Simulation summary

ScInN2 in R3m
functional: PET-MAD-S 1.6+D3(BJ) (machine-learned potential)
remark: without LO-TO splitting
top zone-centre optical mode: 585 cm^-1

SrSn3Se4 in Pm-3m
functional: DFT-r2SCAN
formation energy from the elements: -0.9 eV atom⁻¹

NaLiTeO4 in I-4
functional: MACE-MPA-0 (machine-learned potential)
remark: doubtful: it relaxed to a cell whose proportions differ from the given one's by over 8%
elastic stiffness coefficient c44: 14.07 GPa
νH: 0.324
longitudinal wave speed cL in a polycrystal: 3.915 km/s
transverse elastic wave velocity in the polycrystal: 1.996 km/s
Debye temperature (elastic): 258.3 K

LaLuNb2O8 in Cm, +1% biaxial strain in the (001) plane
functional: DFT-r2SCAN
lattice parameter a: 15.08 Å
length of lattice vector b: 3.929 Å
cell parameter along the c axis: 5.481 Å
density: 6.423 g/cc
average nearest-neighbour interatomic distance: 1.998 Å
smallest first-neighbour distance of oxygen: 1.819 Å

MgCu2GeTe4 in I-42m
functional: HISS
effective mass of electrons: 0.31 m_e

Na2CdTiO4 in I-4
functional: SevenNet-l3i5+D3(BJ) (machine-learned potential)
volume: 15 Å³ per atom

Pb2CdSeS2 in C2/c
functional: DFT-PBEsol
remark: doubtful: it relaxed to a cell whose proportions differ from the given one's by over 8%
longitudinal wave speed cL in a polycrystal: 3.581 km/s
transverse elastic wave velocity in the polycrystal: 1.872 km/s
Debye temperature (elastic): 214.3 K

MgZnO2 in C2/m, -1% uniaxial strain along [010]
functional: DFT-HSE06
calculated lowest direct bandgap: 4.321 eV
experiment: MgZnO2 (alloy, P63mc): band gap = 4.5 eV (film)